Calculated properties

Task: estimate the r²SCAN+rVV10 result for F6 Fe1 Pt1 (space group R-3).
Answer: magnetic moment per atom 0.50 μ_B/atom

Task: estimate the PBEsol result for PtNi2Co3 (space group P4/mmm).
Answer: magnetic moment per atom 1.13 μ_B/atom

Task: estimate the PBEsol result for Hf1 N4 V1 Zr2 (space group I4/mmm) (fixed HfZr2NbN4 cell).
Answer: magnetic moment per atom 0.20 μ_B/atom

When NbCo2Sn (Fm-3m) is measured, the saturation moment per atom is 0.13 μB (L2_1).
Q: What does vdW-DF-cx give for NbCo2Sn (space group Fm-3m)?
A: The magnetic moment per atom is 0.41 μ_B/atom.

In experiments on unstrained Al1 Co1 Mn2 (F-43m), the saturation moment per atom is 0.5 μB (polycrystal, 5 K, SQUID magnetometry).
Task: estimate the r2SCAN result for Al1 Co1 Mn2 (space group F-43m) ((110) biaxial strain, ε = -3%) (remark: doubtful: the run may have ended in a false, metastable or unconverged electronic or spin state).
Answer: magnetic moment per atom 2.00 μ_B/atom

Task: estimate the r2SCAN result for B2 NiMn (-1.6% [110] uniaxial strain).
Answer: magnetic moment per atom 2.39 μ_B/atom

Q: What does r2SCAN give for Co3 Ni1 (space group Pm-3m)?
A: The magnetic moment per atom is 1.56 μ_B/atom.

Q: What does HSE06 give for Mn1 Rh2 Sc1 (space group P4/mmm)?
A: The magnetic moment per atom is 1.18 μ_B/atom.

Q: What does HSE06 give for O1 Se2 V1 Y1 (space group C2/m)?
A: The magnetic moment per atom is 0.40 μ_B/atom.

Q: What does HSEsol give for Fe2 In3 (space group P-3m1)?
A: The magnetic moment per atom is 1.02 μ_B/atom.

Q: What does r2SCAN give for Al3 In3 Mn2 Ru4 (space group I4/mmm) (remark: doubtful: two programs disagree under PBEsol)?
A: The magnetic moment per atom is 0.62 μ_B/atom.

Q: What does rSCAN give for Cd1 Mn4 Nb1 (space group F-43m) (fixed NbMn4In cell)?
A: The magnetic moment per atom is 2.17 μ_B/atom.

Task: estimate the HSE06 result for Fe5 Ga1 (space group Cmmm).
Answer: magnetic moment per atom 2.37 μ_B/atom

Q: What does r2SCAN give for Al1 Co1 Ir1 Ta1 (space group R3m)?
A: The magnetic moment per atom is 0.00 μ_B/atom.

Q: What does HLE17 give for MgMn3SeSTe2 (space group Pm) (remark: not the ground state)?
A: The magnetic moment per atom is 1.88 μ_B/atom.

When unstrained Mn3Ge (D0_22, I4/mmm) is measured, the saturation moment per atom is 0.23 μB (298 K, composition Mn3.4Ge).
Q: What does HSEsol give for Cu3Au-type Mn3Ge ((001) biaxial strain, ε = +1%)?
A: The magnetic moment per atom is 3.18 μ_B/atom.

Q: What does MS-PBEl give for Ga2 Mn1 Ni3 (space group P-3m1) ((0001) biaxial strain, ε = -1.5%)?
A: The magnetic moment per atom is 0.73 μ_B/atom.

Q: What does N12 give for As2 Ni1 Sr1 V1 (space group I-4m2)?
A: The magnetic moment per atom is 0.18 μ_B/atom.

Task: estimate the r2SCAN result for Cu3 W1 (space group Pm-3m) (fixed WRu3 cell).
Answer: magnetic moment per atom 0.48 μ_B/atom

Measurements on Fe0.5Ni0.5 (alloy, Fm-3m) find a saturation moment per atom of 1.56 μB (single crystal, 300 K, disordered, volume magnetization).
Q: What does r²SCAN+SOC give for L10 NiFe (space group P4/mmm)?
A: The magnetic moment per atom is 1.77 μ_B/atom.

In experiments on TiFeCoSi (F-43m), the saturation moment per atom is 0.3108 μB (magnetometry).
Task: estimate the BEEF-vdW result for TiFeCoSi (space group F-43m).
Answer: magnetic moment per atom 0.25 μ_B/atom

Task: estimate the r²SCAN+rVV10 result for Cu2 Ni1 W1 (space group P4/mmm) (fixed WRu2Ni cell).
Answer: magnetic moment per atom 0.71 μ_B/atom

Experimentally, B1 Fe1 (Pnma) has a saturation moment per atom of 0.56 μB (extrapolated to 0 K).
Task: estimate the vdW-DF2 result for B1 Fe1 (space group Cmcm).
Answer: magnetic moment per atom 0.71 μ_B/atom

Task: estimate the r2SCAN result for Ni1 Pt2 W1 (space group I4/mmm) (fixed TaPt2Ni cell).
Answer: magnetic moment per atom 0.00 μ_B/atom

In experiments on unstrained Ni3Al (L12, Pm-3m), the saturation moment per atom is 0.0575 μB.
Q: What does optB86b-vdW+SOC give for L12 Ni3Al ((001) in-plane biaxial strain of +1.6%, no out-of-plane cell relaxation)?
A: The magnetic moment per atom is 0.17 μ_B/atom.

Task: estimate the WC result for As1 Co4 La2 Sb3 (space group Amm2).
Answer: magnetic moment per atom 0.35 μ_B/atom

As measured, Ni0.75Au0.25 (alloy, Fm-3m) has a saturation moment per atom of 0.32 μB (quenched solid solution, from saturation magnetisation extrapolated to 0 K).
Task: estimate the PBEsol result for AuNi3 (space group Pm-3m).
Answer: magnetic moment per atom 0.41 μ_B/atom

Q: What does r²SCAN0 give for InGaAlVAs4 (space group Pm) (+2.4% uniaxial strain along [100])?
A: The magnetic moment per atom is 0.25 μ_B/atom.

Q: What does PBEsol give for Ni7Ge (space group Fm-3m) (+3.6% biaxial strain in the (001) plane)?
A: The magnetic moment per atom is 0.32 μ_B/atom.

Task: estimate the HISS result for Al2 Co2 Cu1 (space group Cm).
Answer: magnetic moment per atom 0.73 μ_B/atom

Task: estimate the PBEsol+SOC result for As2 Fe2 O7 (space group C2/m).
Answer: magnetic moment per atom 0.73 μ_B/atom

In experiments on LaCo2P2 (tetragonal, I4/mmm) at ambient pressure, the saturation moment per atom is 0.156 μB (magnetic measurement).
Q: What does PBEsol give for ThCr2Si2-type LaCo2P2 (external pressure of 2 GPa)?
A: The magnetic moment per atom is 0.12 μ_B/atom.